monoclinic Li2OsO3 (#12) / r²SCAN / total magnetic moment per atom 0.0 μB per atom
triclinic MnScSb2O6 (#2) / r2SCAN+rVV10 / maximum local magnetic moment 3.23 μ_B / saturation magnetisation μ_0M_s 0.00 T / magnetic energy difference ΔE = E_other − EFM (lowest-energy other order) -12 meV per magnetic atom
monoclinic Cr4O5(OH)3 (#6) / r2SCAN+U / density ρ 4.60 g/cm3 / density of states at the Fermi level 0.067 per eV per atom
hexagonal ZnMoN2 (#186) / r²SCAN / total magnetic moment per atom 0.0 μB per atom
LuCl3 (P63/mmc) / r2SCAN+rVV10 / calculated Eg 3.8 eV
orthorhombic ferroferric oxide (#74) / r2SCAN+U / average volume per atom 11 A^3/atom; vs experiment: Fe3O4 (Fd-3m): volume 10.56 Å³/atom (diffraction)
thortveitite-type Mn2P2O7 (C2/m) / HSE / calculated minimum direct energy gap 5.36 eV
LiMgInPb3 (C2) / r²SCAN / average volume per atom 26 A^3/atom
monoclinic K3TiF6 (#14) / a test of r2SCAN+U's magnetic order (no splitting calculated) / average altermagnetic spin splitting (HSE06) 0.000 eV
tetragonal RbZn4As3 (#123), gap: HSE06, wavelength: 589, thickness: 500 / an independent-particle absorption spectrum (r2SCAN, shifted to HSE06's gap) / calculated optical absorption edge minus bandgap 1.04 eV / variation of the optical absorption onset with polarisation 0.15 eV / abs. coeff. (589 nm) 4.31 per μm / theoretical maximum solar cell efficiency for a film 500 nm thick 11.2 % / optical constant n at 589 nm 3.76 / birefringence value (Δn) at λ = 589 nm 0.172
monoclinic Cs2Co2O5 (#12) / r2SCAN+U / formation energy per atom -1.2 eV per atom
orthorhombic AgBaYTe3 (#63) / r2SCAN+rVV10 / density ρ 6.19 g/cm3 / energy above the convex hull of competing phases -32 meV per atom / cohesive energy per atom 4.37 eV per atom